According to SevenNet-0+D3(BJ) (machine-learned potential), CuAu-ordered AlGaN2 has a volume of 10.9 Å³ per atom. In the lab, PbBr2 (Pnma) shows a volume of 30.34 Å³/atom (diffraction). According to r2SCAN+rVV10, PbBr2 [Cmce] has a volume of 36.0 Å³ per atom.